crystal  symmetry  observed  functional  volume [Å³/atom]
SrRuO₃  Cmcm  SrRuO3 (Pnma): volume = 12.08 Å³/atom (diffraction)  DFT-r2SCAN  12